A Zn atom (bonded to 4 O at 1.92 to 2.12 Å) in InGaZnO4 in the amorphous phase (quenched structure 4, no defects) was studied in LAK on r2SCAN geometries (remark: such values missed their lab check; a learned potential made the glass), where its ⁶⁷Zn quadrupole coupling constant (C_Q) equals 27.9 MHz.
An O atom (bonded to 3 In and 1 Zn at 2.01 to 2.34 Å) in amorphous indium gallium zinc oxide with an atomic ratio of In:Ga:Zn = 3:1:2 (quenched structure 1, no defects) was studied in HSE06 on r2SCAN geometries (remark: such values missed their lab check; a learned potential made the glass), where its ¹⁷O C_Q equals 3.16 MHz.
the gas-phase reaction Si(CH3)3(OC(CF3)(CHC(CF3)(O))) → Si(CH3)3(OH) + CF3CCC(CF3)O was studied in rev-vdW-DF2//PBE0-D3(BJ) (remark: the same calculation in ωB97M-V missed its lab check on main-group barriers), where its enthalpy of activation at 298 K for a single step equals 285.3 kJ/mol.
Experimentally, CaNi2Si2 (I4/mmm) has a = 3.987, c = 9.672 Å (diffraction). Within r²SCAN, CaNi2Si2 (calcium nickel silicide) (space group I4/mmm) is found to have a lattice constant a of 3.9611 angstrom and a c lattice constant of 9.6457 angstrom.
Within rev-vdW-DF2, the reaction HCN* → CH* + N* on Co/Si-terminated CoSi2(110) is found to have a C-N bond length in the transition state (breaking bond) of 2.18 angstrom, an imaginary frequency of the transition state (magnitude, rigid slab) of 248 cm^-1, a q_ads(TS), net Bader charge of -2.61 e and a zero-point energy correction to the forward activation energy of -0.06 eV.
Within r2SCAN+rVV10, (dimethylamino)silane on clean Ta(110) (coverage 0.81 × 10¹⁴ cm⁻², molecular state) (remark: this method missed its lab check; at best metastable, as a reacted form is lower in r2SCAN+rVV10) is found to have an Ead (negative values indicate attraction to the surface) of -3.20 eV.
Within r2SCAN+rVV10, the band of the symmetric C-H stretch of CH3 bonded to N (2 modes per cell) at the reacting site after the step SiMe3(NMe2) → SiMe3* + NMe2* on bare AlN(10-10) (A_cell = 0.9 nm²) (remark: the product may have lower forms) is found to have a harmonic freq. (intensity-weighted avg.) of 2894 cm^-1, a Morse-corrected vibrational frequency of 2751 cm^-1 and a harmonic frequency of the deuterated isotopologue (D replacing H) of 2078 cm^-1.
Within PBEsol, wurtzite Ga0.75Sc0.25N with In on 16.7% of the cation sites (stress-free, one quasi-random Ga28Sc12In8N48 cell) (remark: the same calculation in r2SCAN+rVV10 missed its lab check) is found to have a high-frequency dielectric constant perpendicular to the c axis of 6.41 and an electronic contribution-only relative permittivity ε∞,33, 3 ∥ c of 6.65.
Within RPBE//rev-vdW-DF2, Al(CH3CH(CH2)CH3)F* → Al(CH3CH(CH2)CH3)* + F* on the Al/Co-terminated CoAl(110) surface is found to have an activation energy (Ea) relative to the adsorbed reactant state of 0.58 eV.
Within PBEsol, CaNiIn2 intermetallic (space group Cmcm) (DFT-r2SCAN optimised structure, a0 < c0 < b0) is found to have a G/A (ballistic) across (001) of 0.604 ×10¹⁵ S/m², a G/A (ballistic) across (100) of 0.525 ×10¹⁵ S/m², a G/A (ballistic) across (010) of 0.389 ×10¹⁵ S/m², a G/A (ballistic) across (110) of 0.516 ×10¹⁵ S/m², a G/A (ballistic) across (101) of 0.546 ×10¹⁵ S/m² and a G/A (ballistic) across (011) of 0.566 ×10¹⁵ S/m².
Within r2SCAN+rVV10//rev-vdW-DF2, SiCl3CH3(ads) → CH3(ads) + SiCl3(ads) on C49-TiSi2(021) (Si termination, a < c < b) (remark: the same calculation in rev-vdW-DF2 missed its lab check) is found to have an activation energy (Ea) relative to the adsorbed reactant state of 1.87 eV and a transition-state energy relative to the gas-phase reactant of 1.48 eV.
Within r2SCAN+rVV10, wurtzite ZnO with Na on 8.33% of the cation sites and Al on 8.33% of the cation sites (stress-free, one quasi-random Zn40Na4Al4O48 cell) is found to have a cell volume normalised by the number of cation sites of 23.58 Å3, a lattice constant ratio (c/a) of 1.605 and an average internal cell parameter u, in units of c of 0.3819.
an adlayer of TiCp on Al-terminated γ-TiAl(110) (lateral cell area: 1.83 nm²) was studied in r2SCAN+rVV10//rev-vdW-DF2 (remark: not checked against measurements; the energy of spin polarization is rev-vdW-DF2's; the program warned about an electronic state; the slab's lower magnetic state isn't used), where its mean formation energy per adsorbate at 0.5 per nm², against Ti(s), CH4(g) and H2(g) equals 4.37 eV, its mean formation energy per adsorbate at 1.1 per nm², against Ti(s), CH4(g) and H2(g) equals 4.36 eV, its mean formation energy per adsorbate at 1.6 per nm², against Ti(s), CH4(g) and H2(g) equals 4.33 eV, its mean formation energy per adsorbate at 2.2 per nm², against Ti(s), CH4(g) and H2(g) equals 4.31 eV, its mean formation energy per adsorbate at 3.3 per nm², against Ti(s), CH4(g) and H2(g) equals 4.50 eV and its mean formation energy per adsorbate at 3.8 per nm², against Ti(s), CH4(g) and H2(g) equals 4.59 eV.
Within transition-state theory on optB88-vdW//r2SCAN+rVV10 (no better than guessing on published processes), the initial uptake of HfCl4 after the inhibitor trimethoxy(propyl)silane (100 Pa; a layer with a one-molecule gap in each cell wherever it stays) on native copper oxide, modeled as Cu2O(100) with 5.6 bridging OH groups per nm², versus amorphous SiO2 with 4.1 OH groups per nm² (precursor gas at 10 Pa) (remark: r2SCAN+rVV10 missed its lab check on sticking probabilities; first steps on ideal surfaces, not a film's selectivity; one patch of a glass that a learned potential made; the slab has a lower form; this approach missed its lab check on selectivity) is found to have a log₁₀ of the uptake-rate ratio of oxidized Cu to SiO2 at 150 °C of 0.0, a log₁₀ of the uptake-rate ratio of oxidized Cu to SiO2 at 250 °C of 0.0 and a log₁₀ of the uptake-rate ratio of oxidized Cu to SiO2 at 350 °C of 0.0.
Within r2SCAN+rVV10, a single Cu adatom on Co(0001) with Ni in a quarter of its top layer (remark: this method missed its lab check on metal adatoms; the added element's arrangement is assumed) is found to have an energy change on adsorbing an isolated atom on the surface (negative if bound) of -3.299 eV.
C at the coincidence interface of Rh(111) with bcc Ta(110) (one solute atom per 0.75 nm², matched at 6:5 surface cells, rotated by 19.5°, Ta strained by -0.4% and -2.4%) was studied in PBEsol (remark: the same calculation in r2SCAN missed its lab check; an idealized interface, with no sites tried inside the Ta; the conductor would break within itself first), where its Rice-Wang change in work of separation per solute atom, solute on the Ta fracture surface (negative if embrittling) equals -1.02 eV.
A Zn atom (bonded to 4 O; 3.41 Å from the defect) at an O vacancy holding one H (charge +1; as H on metal; the missing O was bonded to 1 In, 2 Ga and 1 Zn; nearest metals Zn at 1.9 Å, In at 2.0 Å, Ga at 2.4 Å, Ga at 2.9 Å and Ga at 3.2 Å) in amorphous In-Ga-Zn oxide (In:Ga:Zn = 1:2:1) was studied in HSE06 on r2SCAN geometries (remark: such values missed their lab check; a learned potential made the glass; includes a lasting rearrangement of the glass; the sign means little, as η is near 1), where its ⁶⁷Zn quadrupole coupling constant (C_Q) equals 16.0 MHz.
Within r2SCAN with spin–orbit coupling, TaMoN (space group P4/nmm) (remark: not checked against measurements; the lattice has imaginary phonons at 295 K in one or more functionals) is found to have a Fermi surface area (both spin channels included) of 22.2 Å⁻², an average Fermi velocity of 8.13 ×10⁵ m/s and a N(EF) of 0.219 states/(eV atom).
Within r2SCAN+rVV10//rev-vdW-DF2, the reaction IrF* → Ir* + F* on Ir(111) precovered with 3.9 CO per nm² (1.03 nm² cell) (remark: this method puts whole depositions too far uphill) is found to have an energy change of the surface reaction, each species adsorbed on its own of 1.42 eV.
Within ωB97M-V//ωB97X-D3(BJ), the gas-phase reaction Si(CH3)3(NHSi(CH3)3) + Si(OH)(OSiH3)3 → Si(CH3)3(OSi(OSiH3)3) + Si(CH3)3(NH2) (second reactant: a molecular model of a lone silanol; surface modeled: silica) is found to have an Eckart tunnelling factor κ at 100 °C for the highest TS of 1, an Eckart tunnelling factor κ at 200 °C for the highest TS of 1, an Eckart tunnelling factor κ at 300 °C for the highest TS of 1 and an Eckart tunnelling factor κ at 400 °C for the highest TS of 1.
Within ωB97M-V//ωB97X-D3(BJ), the gas-phase dissociation InMe2F⁻ → InMeF⁻ + CH3 (remark: not checked against measurements) is found to have a dissociation energy at 0 K of 1.42 eV.
Within r2SCAN+rVV10, a zb-Al0.67Sc0.33N supercell with Mg substituted at 18.8% of the cation positions and 6.25% of the N positions emptied to compensate (cell and ions relaxed to zero stress, single Al23Sc16Mg9N45 SQS cell) (remark: not checked against measurements) is found to have an a of 4.626 angstrom.
loss of neutral PF3 on electron ionization of gas-phase Au(PF3) to leave Au⁺ and 2 free electrons was studied in ωB97M-V//ωB97X-D3(BJ) (remark: not checked against measurements; unsure, as CCSD(T) disagrees), where its Eth (thermochemical, 0 K) equals 9.53 eV.
An O vacancy neighboring Mg on the Zr site (V_O–Mg_Zr) in m-zirconium(IV) oxide (charge 0, on the O site with 3 Zr at 2.05 to 2.16 Å, atom: Zr with 6 O at 2.04 to 2.23 Å, 2.3 Å from the defect) was studied in r²SCAN, where its net Bader charge on Zr in the ground state equals 2.60 e and its Δq_Bader(Zr) relative to the pristine bulk equals -0.06 e.